Fe2Co7Pt3 (Cm)
functional: DFT-PBEsol
shortest distance from Co to its first shell of neighbours: 2.397 Å
longest distance from Co to its first shell of neighbours: 2.804 Å

Ga5H9 (I4mm)
functional: TASK
onset of strong absorption (10 per μm): 3.840 eV
reflectance at 589 nm: 9.719 %
refractive index at 589 nm: 1.906
extinction coefficient at 589 nm: 0.000
refractive index at 193 nm: 1.773
extinction coefficient at 193 nm: 1.001

CsLiIrCl6 (P312)
functional: MACE-MPA-0 (machine-learned potential)
remark: without LO-TO splitting
highest zone-center phonon frequency: 323 cm⁻¹

Hf2N2Se (P63/mmc), +0.8% isotropic strain within the (0001) plane
functional: mBJ
hole mass (harmonic mean over directions): 0.475 m_e

TiCu2Al (Fm-3m), +2.4% biaxial strain in the (111) plane
functional: DFT (LDA)
density of states within about 0.2 eV of the Fermi level: 0.458 states/eV per atom
mean Fermi velocity: 4.648 10⁵ m/s

tungsten, uniaxial ε_[111] = -2.25%, ε⊥ = 0
functional: PET-OMat-S (machine-learned potential)
energy relative to the unstrained cell: 13.01 meV/atom
uniaxial stress, positive in tension: -11.93 GPa

vanadium monoselenide (Cmcm), +3% axial strain in the [010] direction
functional: DFT-PBEsol
lattice constant a: 3.787 Å
lattice constant b: 6.148 Å
lattice constant c: 5.844 Å
density: 6.341 g/cm³
mean distance to the nearest neighbour: 2.570 Å
shortest distance from V to its first shell of neighbours: 2.570 Å

Nb6AgAu3 (Amm2)
functional: r2SCAN+SOC
volume: 17.6 Å³ per atom

Rb3KCu2P2 (Pm)
functional: DFT-HSE06
volume: 29.0 Å³ per atom

MnCr3Te4 (P-42m)
functional: DFT (LDA)
bulk modulus: 27 GPa

MgGa2HfO6 (R3)
functional: SevenNet-0 (machine-learned potential)
formation energy: -2.51 eV per atom

Co2PtNi2Al5 (P4mm), P4mm order with 9% unlike pairs
functional: DFT-r2SCAN
volume: 12.1 Å³ per atom

FePdB2 (Imma)
functional: MACE-MPA-0 (machine-learned potential)
volume: 9.2 Å³ per atom

Mn2Ru5Co (P3m1), keeping the Mn2Fe5Co lattice
functional: DFT-PBEsol
density of states within about 0.2 eV of the Fermi level: 0.798 states/eV per atom

SrAgAl3Ga3 (P4mm), -1% isotropic strain within the (100) plane
functional: DFT-HSE06
calculated band gap: 0.00 eV

Cs2H2SSe (P-1), P-1 order with 100% unlike pairs
functional: DFT-r2SCAN
volume: 32.4 Å³ per atom

Mg4SSe2Te (Fmm2)
functional: DFT-HSE06
calculated band gap: 3.38 eV

Zr2BP (Cmcm)
functional: DFT-r2SCAN
density: 5.636 g/cm³
mean distance to the nearest neighbour: 2.380 Å
lattice constant a: 3.720 Å
lattice constant b: 20.70 Å
lattice constant c: 3.432 Å
mean distance from the P site to its 6 nearest neighbours: 2.542 Å

InAl6As3Sb4 (R3m)
functional: DFT-r2SCAN
volume: 27.4 Å³ per atom

La2Zn2Cu (C2/m)
functional: DFT-r2SCAN
elastic Debye temperature: 183.9 K

Sc4FeIr (P4/mmm)
functional: PET-OMat-S (machine-learned potential)
shear modulus (Hill average): 36.15 GPa
Young's modulus (Hill average): 92.99 GPa
elastic constant C11: 157.5 GPa
elastic constant C12: 35.37 GPa
elastic constant C13: 52.42 GPa
elastic constant C33: 81.11 GPa

TiAs2O6F2 (P-3m1)
functional: r2SCAN+D3(BJ)
remark: doubtful
hole mass (harmonic mean over directions): 2.042 m_e

Zr5Ru4In (P4/mmm)
functional: PET-OMat-S (machine-learned potential)
bulk modulus: 129 GPa

scheelite-type rubidium perrhenate, +2% isotropic strain within the (100) plane
functional: GW (G0W0 from PBE)
calculated band gap: 7.25 eV

HfZr2Mg3 (I4/mmm), -3% isotropic strain within the (110) plane
functional: DFT-PBEsol
density of states within about 0.4 eV of the Fermi level: 0.782 states/eV per atom
energy relative to the unstrained cell: 4.434 meV/atom
mean in-plane stress, positive in tension: -0.949 GPa

CrTaNbN3 (P3m1)
functional: DFT-PBEsol
formation energy: -0.95 eV per atom

Ni5AuIn9 (P31m)
functional: DFT-HSE06
formation energy: -0.24 eV per atom

NbW2MoS8 (P3m1)
functional: rVV10
bulk modulus: 58 GPa

Al6Se5S (P3m1), +3% isotropic strain within the (0001) plane
functional: DD-PBE0
calculated smallest direct gap: 2.483 eV

alpha-nickel molybdate, +2.4% isotropic strain within the (100) plane
functional: DFT-HSE06
remark: doubtful
mean electron effective mass: 1.59 electron masses

cubic SrVO3 (Pm-3m), +1% axial strain in the [110] direction
functional: DFT-PBEsol
volume: 11.2 Å³ per atom
experiment: unstrained SrVO3 (Pm-3m): volume = 11.32 Å³/atom (diffraction)

MgSc3Au2 (P4/mmm)
functional: DFT-HSE06
density of states within about 0.2 eV of the Fermi level: 0.525 states/eV per atom